First-principles data

Co2HfSi2 [I4/mmm, no. 139], (100) biaxial strain, ε = -0.75% / DFT-r2SCAN / c lattice constant 9.483 Å / density ρ 9.042 g/cm3 / mean nearest-neighbour distance 2.337 Å / smallest first-neighbour distance of cobalt 2.207 Å / first-shell Co bond distance (max.) 2.217 Å / strain along the (100) plane normal 0.592 %
h-boron nitride [P6_3/mmc, no. 194], under uniaxial strain of -0.5% in the [11-20] direction / r2SCAN+rVV10 / c lattice constant 6.462 Å / density ρ 2.361 g/cm3 / mean nearest-neighbour distance 1.441 Å / smallest first-neighbour distance of nitrogen 1.441 Å / first-shell N bond distance (max.) 1.445 Å / mean transverse strain ε_trans 0.059 % [observed: unstrained BN (hexagonal, P63/mmc): a = 2.51, c = 6.69 Å (293 K), density 2.27 g/cm³ (theoretical density)]
IrPt4 [I4/m, no. 87], under uniaxial strain of -1% in the [110] direction / DFT-r2SCAN / c lattice constant 3.935 Å / density ρ 21.51 g/cm3 / mean nearest-neighbour distance 2.737 Å / smallest first-neighbour distance of platinum 2.734 Å / first-shell Pt bond distance (max.) 2.806 Å / mean transverse strain ε_trans 0.371 %
WSi [P4/nmm], +1% uniaxial strain along [100] / DFT-r2SCAN / c lattice constant 5.565 Å / density ρ 12.53 g/cm3 / mean nearest-neighbour distance 2.572 Å / smallest first-neighbour distance of silicon 2.572 Å / first-shell Si bond distance (max.) 3.199 Å / mean transverse strain ε_trans -0.295 %
GeSi7 [P3m1, no. 156], (10-10) biaxial strain, ε = -0.5% / DFT-r2SCAN / c lattice constant 12.66 Å / density ρ 2.762 g/cm3 / mean nearest-neighbour distance 2.354 Å / smallest first-neighbour distance of germanium 2.368 Å / first-shell Ge bond distance (max.) 2.402 Å / strain along the (10-10) plane normal 0.217 %
rhombohedral BaBiO3 [R-3], +1.5% biaxial strain in the (11-20) plane / DFT-r2SCAN / c lattice constant 15.19 Å / density ρ 7.814 g/cm3 / mean nearest-neighbour distance 2.269 Å [observed: unstrained BaBiO3 (R-3): a = 6.179, c = 15.039 Å (diffraction); unstrained BaBiO3 (orthorhombic): density 7.88 g/cm³]
NaBiSn2O6 [R3, no. 146] / DFT-HSE06 (remark: doubtful: two programs disagree under PBEsol) / c lattice constant 14.02 Å
SrPbTi2O6 [Pmm2] / DFT-r2SCAN (remark: doubtful: two programs disagree under PBEsol) / c lattice constant 4.068 Å
RbCdInF6 [P312, no. 149] / DFT-r2SCAN (remark: doubtful: two programs disagree under PBEsol) / c lattice constant 5.858 Å
CsKPdGe2 [P-6m2, no. 187], (10-10) biaxial strain, ε = +2% / DFT-HSE06 / c lattice constant 7.073 Å / density ρ 3.151 g/cm3 / mean nearest-neighbour distance 2.792 Å / smallest first-neighbour distance of cesium 3.461 Å / first-shell Cs bond distance (max.) 3.500 Å / strain along the (10-10) plane normal -1.358 %
LaCu2Ga3 [P6/mmm, no. 191], (10-10) biaxial strain, ε = -1.6% / DFT-r2SCAN / c lattice constant 4.037 Å / density ρ 7.744 g/cm3 / mean nearest-neighbour distance 2.638 Å / smallest first-neighbour distance of copper 2.533 Å / first-shell Cu bond distance (max.) 2.585 Å / strain along the (10-10) plane normal 1.540 %
FrOsF6 [R-3m, no. 166], (10-10) biaxial strain, ε = -1% / DFT-HSE06 / c lattice constant 8.349 Å / density ρ 5.336 g/cm3 / mean nearest-neighbour distance 2.050 Å / smallest first-neighbour distance of fluorine 1.879 Å / first-shell F bond distance (max.) 1.880 Å / strain along the (10-10) plane normal 0.521 %